{"formula": "ordered Al0.5Ga0.5As", "sg": "#156", "xc": "DFT-PBEsol", "cell parameter a [Å]": 4.011, "lattice constant c [Å]": 6.600, "crystallographic density D_x [g/cm3]": 4.452, "mean nearest-neighbor separation [Å]": 2.460, "smallest interatomic separation [Å]": 2.455}
{"formula": "6R-TaS2", "sg": "#160", "case": "v_{Ta}^{×} (site 1 of 2), 24-atom cell", "xc": "vdW-DF", "electronic density of states near the Fermi level (within about 0.4 eV) [states/eV per atom]": 0.543}
{"formula": "(110) zinc-blende AlAs surface", "sg": "#216", "case": "8.1 Å film", "experiment": "AlAs (zincblende, F-43m): electron affinity = 3.5 eV (298 K)", "xc": "HSE06+D3(BJ)", "conduction band minimum below the vacuum level [eV]": 3.98}
{"formula": "B19 MoIr", "sg": "#51", "experiment": "volume = 14.64 Å³/atom (diffraction)", "xc": "PET-OMat-S (machine-learned potential)", "mean atomic volume [Å³/atom]": 15.0}